First-principles data

Task: estimate the r²SCAN result for TaAs₂ (tantalum arsenide) in C2/m, #12 (+3% axial strain in the [010] direction).
Answer: volume 18.4 A^3/atom

Q: What does GGA-PBEsol give for Cd₅Mg₂Se₂Te₅ in R3m, #160?
A: The volume is 32.1 A^3/atom.

Task: estimate the PET-MAD-S 1.6 (machine-learned potential) result for intermetallic Sc₄AgCu₂Zn in R-3m, #166.
Answer: volume 18.2 A^3/atom

Task: estimate the SCAN result for cubic GeTe.
Answer: volume 26.2 A^3/atom
Experimentally, it has a volume of 27.27 Å³/atom (diffraction).

Task: estimate the HSE result for SrPbHf₂O₆ (strontium lead hafnium oxide) in Imm2, #44 ((100) biaxial strain, ε = +1.5%).
Answer: volume 13.9 A^3/atom

Q: What does MACE-MPA-0 (machine-learned potential) give for intermetallic MoMnFeZn in F-43m, #216?
A: The volume is 13.1 A^3/atom.

Q: What does r2SCAN+D3(BJ) give for CaSe (calcium selenide) in R-3m, #166?
A: The volume is 37.4 A^3/atom.

Q: What does GGA-PBEsol give for LaYNi4Ga2 in P-6m2 (+2.4% biaxial strain in the (0001) plane)?
A: The volume is 17.2 A^3/atom.

Task: estimate the PET-OMat-S (machine-learned potential) result for intermetallic NbNi₂ in I4/mmm, #139.
Answer: volume 13.3 A^3/atom

Task: estimate the HSE result for CaMgTi4O10 in Amm2 (-1% uniaxial strain along [001]).
Answer: volume 13.8 A^3/atom

Task: estimate the r2SCAN+D3(BJ) result for Ca₂Al₂Te₅ (calcium aluminum telluride) in P-3m1, #164 ((0001) biaxial strain, ε = -0.8%).
Answer: volume 32.3 A^3/atom

Task: estimate the HSE result for intermetallic VPd₆In in P4/mmm, #123.
Answer: volume 15.3 A^3/atom